Simulation summary

revPBE gives beta-silver telluride an a-axis length of 8.108 Å, a b lattice parameter of 4.593 Å, a lattice constant c of 9.215 Å and a β angle of 121.72 °. In experiments on Ag2Te (P21/c), a = 8.162, b = 4.467, c = 8.973 Å (monoclinic beta phase, P21/c setting, on the paper's own axes).

r²SCAN+U predicts that spessartine (Mn$_3$Al$_2$Si$_3$O$_{12}$) has an a-axis length of 11.623 Å. In the lab, it shows a = 11.62 Å (spessartine).

revTPSS gives H-phase Ti$_2$CS an a-axis length of 3.186 Å and a lattice constant c of 11.230 Å. As measured, it has a = 3.21, c = 11.22 Å (MAX phase).

rev-vdW-DF2 predicts that La$_5$Ge$_3$ (P6$_3$/mcm) has an a-axis length of 8.975 Å and a lattice constant c of 6.836 Å. In experiments on La5Ge3 (P63/mcm), a = 8.96, c = 6.8 Å (hexagonal).

PBE0 predicts that alpha-ThSi2-type lanthanum disilicide (I4$_1$/amd) has an a-axis length of 4.398 Å and a lattice constant c of 13.453 Å. Experiment gives it a = 4.28, c = 13.75 Å (C_c (ThSi2 type)).

OFR2 predicts that B20 FeGe (P213) has an a-axis length of 4.606 Å. Experiment gives FeGe (P213) a = 4.7 Å (B20).

HSE06 gives CsH2PO4 (P21/m) an a-axis length of 4.933 Å, a b lattice parameter of 6.403 Å, a lattice constant c of 8.066 Å and a β angle of 109.23 °. Experiment gives it a = 7.912, b = 6.383, c = 4.88 Å (X-ray diffraction, on the paper's own axes).

r²SCANh gives scheelite-type sodium periodate an a-axis length of 5.306 Å and a lattice constant c of 11.785 Å. In the lab, it shows a = 5.32, c = 11.93 Å (scheelite type).

HSE06 predicts that CsCl-type TiRu has an a-axis length of 3.057 Å. Measurements on it find a = 3.06 Å (CsCl type).

r²SCAN+D3 gives zinc-blende ZnS (F-43m) an a-axis length of 5.362 Å. As measured, it has a = 5.42 Å (β).

r2SCAN predicts that Rh2Si (Pnma) has an a-axis length of 5.470 Å, a b lattice parameter of 3.925 Å and a lattice constant c of 7.361 Å. Experimentally, it has a = 5.41, b = 3.93, c = 7.38 Å (X-ray diffraction, on the paper's own axes).

PBE0 predicts that LTB (I4$_1$cd) has an a-axis length of 9.467 Å and a lattice constant c of 10.733 Å. In experiments on it, a = 9.479 Å.

r²SCAN+rVV10 gives calcium iridate (Cmcm) an a-axis length of 3.163 Å, a b lattice parameter of 9.725 Å and a lattice constant c of 7.270 Å. When CaIrO3 (Cmcm) is measured, a = 3.147, b = 9.866, c = 7.302 Å (diffraction, on the paper's own axes).

r2SCAN predicts that sulvanite Cu3NbS4 (P-43m) has an a-axis length of 5.481 Å. Measurements on Cu3NbS4 (P-43m) find a = 5.501 Å (powder XRD).

vdW-DF2 predicts that cubic potassium zinc fluoride has an a-axis length of 4.161 Å. In experiments on it, a = 4.06 Å (perovskite, cubic or pseudocubic cell).

MS2 predicts that C14 TiMn$_2$ has an a-axis length of 4.755 Å and a lattice constant c of 7.844 Å. As measured, it has a = 4.826, c = 7.924 Å (MgZn2 type (C14)).